[GFN1-xTB (tight binding)] ZrMoTi6S16 in Immm (remark: doubtful: it relaxed to a cell whose proportions differ from the given one's by over 8%): V/N = 19.1 Å³/atom
[SevenNet-0 (machine-learned potential)] Sc₄AlInN₆ in C2/m, no. 12: V/N = 11.2 Å³/atom
[rigid-ion Morse (force field)] magnesium metagermanate in C2/m, no. 12: V/N = 11.1 Å³/atom; vs measured: MgGeO3 (C2/c): volume = 10.88 Å³/atom (293 K, diffraction)
[rVV10] 3R-molybdenum(IV) selenide in R3m, no. 160: V/N = 21.3 Å³/atom
[PBE+D3(BJ)] Janus SnSSe: V/N = 24.0 Å³/atom
[r2SCAN] GaAl₄Sb₅ in Imm2, no. 44: V/N = 29.4 Å³/atom
[PBEsol] LaY in P-6m2: V/N = 32.8 Å³/atom
[PBE] lead zirconate titanate 50/50 in Amm2, no. 38: V/N = 14.4 Å³/atom
[SevenNet-l3i5 (machine-learned potential)] Ta₂WVO₈ in P2/m, no. 10 (remark: doubtful: it relaxed to a cell whose proportions differ from the given one's by over 8%): V/N = 12.1 Å³/atom
[SevenNet-l3i5 (machine-learned potential)] WMoO6 in P4cc: V/N = 14.4 Å³/atom
[PET-OMat-S (machine-learned potential)] Co2P in Pnma: V/N = 10.7 Å³/atom; vs measured: volume = 10.92 Å³/atom (diffraction)
[PET-MAD-S 1.6 (machine-learned potential)] hexagonal close-packed elemental cadmium: V/N = 22.3 Å³/atom; vs measured: volume = 21.59 Å³/atom (diffraction)
[PBE] InGaAlAsSb2 in Cm: V/N = 29.9 Å³/atom
[SevenNet-l3i5 (machine-learned potential)] half-Heusler NiMnSb in F4̄3m, no. 216: V/N = 17.1 Å³/atom; vs measured: volume = 17.35 Å³/atom (diffraction)
[MEAM (force field)] L11 PtCu: V/N = 13.8 Å³/atom
[LDA] Ga4Al2P3As3 in Cm: V/N = 21.0 Å³/atom
[PBE] cubic perovskite BaNbO₃ in Pm3̄m, no. 221: V/N = 14.0 Å³/atom; vs measured: volume = 13.18 Å³/atom (diffraction)
[PBEsol] Zn₃Cd₂S₄Se in Cm, no. 8: V/N = 21.9 Å³/atom
[PBE] Sr₄Zr₂SnPbO₁₂ in P4/m, no. 83: V/N = 14.3 Å³/atom
[AM05] Mn₂NiPd₃Ge₃ in Amm2, no. 38: V/N = 13.8 Å³/atom
[MACE-MPA-0 (machine-learned potential)] dicobalt boride in I4/mcm, no. 140: V/N = 8.6 Å³/atom; vs measured: volume = 8.85 Å³/atom (diffraction)
[MACE-MPA-0 (machine-learned potential)] KNaTaNbO₆ in Pmm2, no. 25: V/N = 13.1 Å³/atom
[PBE+D3(BJ)] BiSbSe₂Te in R3m, no. 160: V/N = 28.8 Å³/atom
[RPBE] LaLuO2Cl2 in Imma: V/N = 19.4 Å³/atom